1. Sc$_{4}$AuCuAgCd (space group R3m), 1:1 superlattice: r²SCAN D$_{calc}$ 7.023 g/cc, average nearest-neighbor distance 2.855 Å, length of lattice vector a 4.797 Å, lattice constant c 23.52 Å, average distance d$_{avg}$ from Ag to the 14 nearest atoms 3.150 Å, average distance d$_{avg}$ from Cu to the 14 nearest atoms 3.128 Å
2. Ga4TeSeS2 (space group No. 156), superlattice with 1/1 periodicity: optPBE-vdW directional harmonic mean hole mass ⟨1/m$_{h}$*⟩⁻¹ 0.260 m₀
3. Ca$_{2}$HfTiSb$_{4}$ (space group P2/m), 1:1 superlattice: SCAN (remark: doubtful: it includes the strain energy of another functional's geometry) E$_{f}$ -0.75 eV per atom
4. Pt$_{2}$Al$_{3}$ (space group P-3m1): HSE06 calculated band gap E$_{g}$ 0.00 eV
5. HgGeBiSb (space group I2$_{1}$2$_{1}$2$_{1}$), 1:1 superlattice: PBEsol density of states within about 0.4 eV of the Fermi energy 0.183 states/eV per atom
6. molybdenum diarsenide (space group C2/m): MACE-MPA-0 (machine-learned potential) atomic volume 17.1 Å³/atom [experiment: MoAs2 (C2): volume = 16.77 Å³/atom (diffraction)]
7. HfZrTiN (space group Cm), 1:1 superlattice: r²SCAN E$_{f}$ -1.03 eV per atom
8. GeSi$_{3}$ (space group I-42d): HSE06 calculated band gap E$_{g}$ 1.13 eV
9. fluorite ceria: r²SCAN calculated band gap E$_{g}$ 2.20 eV [experiment: band gap = 3.2 eV (fluorite, single crystal, UV-visible absorption)]
10. MgZnS$_{2}$ (space group P3m1), 3:3 superlattice: HSE06 Debye temperature Θ$_{D}$ from the average sound velocity 353.5 K
11. MnCoFe$_{2}$ (space group P4/mmm), 2:2 superlattice: PET-OMat-S (machine-learned potential) atomic volume 11.3 Å³/atom
12. Ag$_{2}$ScAlO$_{4}$ (space group P2/m), 1:1 superlattice: HSE06 electron effective mass 0.55 m₀